Calculated properties

Crystal, Symmetry, System, Functional, Remark, Result, lab value
ordered GaSe0.625S0.375, Cm, -, PBE+D3(BJ), -, electron effective mass 0.15 electron masses, -
Ga2 Se4 Sr1, Cccm, "biaxially strained by +2.4% in the (010) plane, cell otherwise fixed", DFT (LDA), -, hole mass (harmonic mean over directions) 0.671 m_e, -
Cd1 Mn1 Te2, R3m, P = 2 GPa, mBJ, not the ground state, magnetic moment 1.25 μB per atom, -
Ga1 P1, -, with the lattice vectors of InP, GFN1-xTB (tight binding), without LO-TO splitting, highest zone-center phonon 223 cm⁻¹, "unstrained Ga1 P1 (zinc blende, F-43m): highest zone-centre phonon 367.3 cm⁻¹ (300 K, Raman scattering)"
O4 Sc1 Ta1, I-4m2, "ε_[100] = -3%, uniaxial", hybrid DFT (HSE06), -, theoretical band gap 4.30 eV, -
Cd3 Se3 Sn1 Te1, P4mm, -, rVV10, -, volume 26.5 Å³ per atom, -
Co2 In1 Sb1, C2/m, -, DFT (PBEsol), -, theoretical band gap 0.00 eV, -
Nb1 Si6 Ta1 V1, P2, -, DFT (PBE), -, volume 14.1 Å³ per atom, -
ordered Bi2Se1.5Te1.5, P2/m, -, PBE+D3(BJ), -, volume 30.9 Å³ per atom, -
ordered In0.5Ga0.5Se0.5Te0.5, R3m, under biaxial strain of -3% in the (0001) plane, PBE+D3(BJ), without LO-TO splitting, highest zone-center phonon 258 cm⁻¹, -
Si2 Sn1, P6/mmm, -, DFT (r2SCAN), doubtful: it relaxed to a cell whose proportions differ from the given one's by over 8%, density of states within about 0.2 eV of the Fermi level 0.516 states/eV per atom; mean Fermi velocity 10.41 10⁵ m/s; energy relative to the Cm structure 432.4 meV/atom, -
ScGaO3, R3c, on the lattice of InGaO3, DFT (PBEsol), without LO-TO splitting, highest zone-center phonon 604 cm⁻¹, -
Bi1 Nb1, I41md, -, DFT (PBE), without LO-TO splitting, highest zone-center phonon 200 cm⁻¹, -
Co1 Cu1 Pt1, P3m1, under biaxial strain of +0.8% in the (0001) plane, DFT (LDA), -, magnetic moment 0.61 μB per atom, -
ordered TiSi0.5Ge1.5, C222, -, DFT (r2SCAN), -, theoretical band gap 0.00 eV, -
Ga2 N1 P1, R3m, P = 6 GPa, DFT (PBE), -, change in volume -5.217 %, -